Computed values

Task: estimate the PBEsol result for a sheet of Sn2STe (+2% biaxial strain in its plane).
Answer: electron affinity 3.66 eV

Q: What does PBEsol give for TiNb2N3 (I4/mmm, #139)?
A: The heat of formation is -1.46 eV atom⁻¹.

Q: What does PET-OMat-S (machine-learned potential) give for silicon (C2/m, #12) (+0.8% isotropic strain within the (001) plane)?
A: The lowest optical-branch frequency at the BZ center (negative for an imaginary mode) is 108.2 cm^-1.

Q: What does revPBE give for cubic strontium zirconate (Pm-3m, #221)?
A: The theoretical band gap is 3.37 eV.

Task: estimate the PBE+U result for FeAgS2O8 (C2/m, #12).
Answer: net magnetic moment μ 0.00 μB per atom

Task: estimate the PBE result for scandium tantalate (Cmmm, #65).
Answer: reciprocal of the direction-averaged inverse hole effective mass 2.227 mₑ, isotropic shear modulus μ (Hill approximation) 93.19 GPa and VRH-averaged elastic modulus E 239.8 GPa

Q: What does PET-MAD-S 1.6+D3(BJ) (machine-learned potential) give for sulfur (P3121, #152)?
A: The volume is 24.9 Å3/atom.
In the lab, S (Fddd) shows a volume of 25.76 Å³/atom (298 K, diffraction).

Q: What does HSEsol give for tetragonal silicon disulfide?
A: The theoretical band gap is 3.94 eV.

Q: What does r2SCAN give for orthorhombic TiLa2O5 (+2.4% uniaxial deformation along [100])?
A: The lattice constant a is 11.29 Å, the unit-cell edge length b is 3.909 Å, the cell parameter along the c axis is 11.30 Å, the density ρ is 5.400 g/cm^3, the mean nearest-neighbor separation is 2.076 Å and the shortest Ti nearest-neighbour distance is 1.795 Å.
Measurements on TiLa2O5 (Pnma) find a = 11.007, b = 3.944, c = 11.4 Å (293 K, diffraction, on the paper's own axes). Measurements on unstrained TiLa2O5 (Pnma) find a density of 5500 kg/m³.

Q: What does PBEsol give for PbGeSSe (Pmn21, #31) ([001], [100] shear strain component = +1.5%)?
A: The strain energy per atom is 0.835 meV atom⁻¹ and the shear component of the stress tensor is 0.767 GPa.

Task: estimate the PET-OMat-S (machine-learned potential) result for FePdPt2 (P4/mmm) (remark: not the ground state).
Answer: second-order elastic constant C44 97.07 GPa, isotropic Poisson ratio (VRH) 0.321, polycrystalline longitudinal elastic wave velocity vl 4.273 km s⁻¹, vt (polycrystal) 2.195 km s⁻¹ and Debye temperature (elastic) 298.1 K

Q: What does rev-vdW-DF2 give for Sn5MgO6 (P4mm, #99) (+1.5% isotropic strain within the (001) plane)?
A: The theoretical band gap is 0.87 eV.

Task: estimate the PBE result for α-bismuth triborate.
Answer: volume 12.4 Å3/atom
In the lab, BiB3O6 (C2) shows a volume of 11.13 Å³/atom (diffraction).

Q: What does PBEsol give for Na4SnO4 (P-1) (-3% uniaxial strain along [001])?
A: The strain energy per atom is 2.242 meV atom⁻¹ and the axial stress under uniaxial loading (tensile positive) is -1.553 GPa.

Task: estimate the PBE result for ZnMnTe2 (P-6m2, #187).
Answer: density of states N(E) averaged over approximately EF ± 0.2 eV 0.130 states/eV per atom, spin polarization P close to the Fermi level 64.39 % and largest local spin magnetic moment μ_spin 4.660 μ_B

Q: What does PBEsol give for TiW (Pm-3m) (+1.2% uniaxial strain along [111])?
A: The density of states N(E) averaged over approximately EF ± 0.2 eV is 1.619 states/eV per atom, the Fermi-surface average of vF is 4.581 10⁵ m/s, the strain energy per atom is 1.161 meV atom⁻¹ and the axial stress under uniaxial loading (tensile positive) is 2.006 GPa.